Computed values

crystal  space group  case  theory  remark  result  experimental value
cubic perovskite KMgF3  -  (001) plane strained biaxially by +2%  PBEsol  -  lowest optical-branch frequency at the BZ center (negative for an imaginary mode) 130.0 cm-1; direction-averaged optical dielectric constant 2.102; directionally averaged long-wavelength refractive index 1.450; double refraction (n_e − n_o) -0.003  unstrained KMgF3 (Pm-3m): electronic permittivity 1.85 (single crystal, infrared reflectivity at room temperature), refractive index 1.392 (at 589 nm)
Mn2ZrGeO6  R3  -  MACE-MPA-0 (machine-learned potential)  -  lowest optical-branch frequency at the BZ center (negative for an imaginary mode) 105.6 cm-1  -
marcasite FeS2  Pnnm  uniaxial strain ∥ [001]: +1.6%, transverse dimensions constant  LDA  -  lowest optical-branch frequency at the BZ center (negative for an imaginary mode) 209.8 cm-1  -
WO3  Pm-3m  -  r²SCAN  -  lowest optical-branch frequency at the BZ center (negative for an imaginary mode) -273.2 cm-1  -
Ga4AlP5  R3m  -  SevenNet-0+D3(BJ) (machine-learned potential)  -  lowest optical-branch frequency at the BZ center (negative for an imaginary mode) 46.19 cm-1  -
La2FeAlO6  P4/mmm  -  CHGNet 0.3.0 (machine-learned potential)  -  lowest optical-branch frequency at the BZ center (negative for an imaginary mode) -88.99 cm-1  -
MgCdZnO3  Imm2  under uniaxial strain of +1.5% in the [100] direction  PBE  -  lowest optical-branch frequency at the BZ center (negative for an imaginary mode) 82.36 cm-1  -
cubic K2SnCl6  Fm-3m  +1.5% biaxial strain in the (001) plane  PBE  -  lowest optical-branch frequency at the BZ center (negative for an imaginary mode) -42.71 cm-1  -
CuPt-ordered Ga2PAs  -  biaxially strained by +1.5% in the (11-20) plane, cell otherwise fixed  GFN1-xTB (tight binding)  -  lowest optical-branch frequency at the BZ center (negative for an imaginary mode) 61.18 cm-1  -
MnCoNiGe  F-43m  -  PET-OMat-S (machine-learned potential)  -  lowest optical-branch frequency at the BZ center (negative for an imaginary mode) 166.9 cm-1  -
trigonal Te  P3221  at 1.5 GPa  r²SCAN+D3(BJ)  -  lowest optical-branch frequency at the BZ center (negative for an imaginary mode) 89.28 cm-1  -
Pb2SiC  Cm  -  PET-OMAD-S (machine-learned potential)  -  lowest optical-branch frequency at the BZ center (negative for an imaginary mode) 20.58 cm-1  -
TiSiTe  -  two-dimensional crystal  PET-MAD-S 1.6 (machine-learned potential)  -  lowest optical-branch frequency at the BZ center (negative for an imaginary mode) 69.42 cm-1  -
HfPtSn  F-43m  -  r²SCAN  -  lowest optical-branch frequency at the BZ center (negative for an imaginary mode) 153.2 cm-1; direction-averaged optical dielectric constant 14.75; directionally averaged long-wavelength refractive index 3.840; double refraction (n_e − n_o) 0.000  -
Ti3AuC  Pm-3m  -  PBEsol  -  lowest optical-branch frequency at the BZ center (negative for an imaginary mode) 127.7 cm-1  -
Ta8C5  R-3m  -  MACE-MPA-0 (machine-learned potential)  -  lowest optical-branch frequency at the BZ center (negative for an imaginary mode) 108.1 cm-1  -
wurtzite CdO  P6_3mc  (0001) plane strained biaxially by +2%  PBEsol  -  lowest optical-branch frequency at the BZ center (negative for an imaginary mode) 62.04 cm-1  -
Mo2SeTe3  P3m1  -  PET-MAD-S 1.6+D3(BJ) (machine-learned potential)  -  lowest optical-branch frequency at the BZ center (negative for an imaginary mode) 25.93 cm-1  -
WSe2  P4_2/mnm  -  PBEsol  -  lowest optical-branch frequency at the BZ center (negative for an imaginary mode) -49.63 cm-1  -
LaYO3  P-3m1  (10-10) plane strained biaxially by +1%  MACE-MPA-0 (machine-learned potential)  -  lowest optical-branch frequency at the BZ center (negative for an imaginary mode) 65.79 cm-1  -
LaNiHgSi  Cmmm  -  SevenNet-0 (machine-learned potential)  -  lowest optical-branch frequency at the BZ center (negative for an imaginary mode) 52.64 cm-1  -
YCoTeSe  P3m1  -  PET-OMat-S (machine-learned potential)  doubtful: it relaxed to a cell whose proportions differ from the given one's by over 8%  lowest optical-branch frequency at the BZ center (negative for an imaginary mode) 66.69 cm-1  -
HfZrO4  Pc  (010) plane strained biaxially by -0.5%  r²SCAN  -  lowest optical-branch frequency at the BZ center (negative for an imaginary mode) 119.5 cm-1; direction-averaged optical dielectric constant 4.710; directionally averaged long-wavelength refractive index 2.170  -
TiTaRuAl  P4mm  -  PET-OMat-S (machine-learned potential)  -  lowest optical-branch frequency at the BZ center (negative for an imaginary mode) 117.5 cm-1  -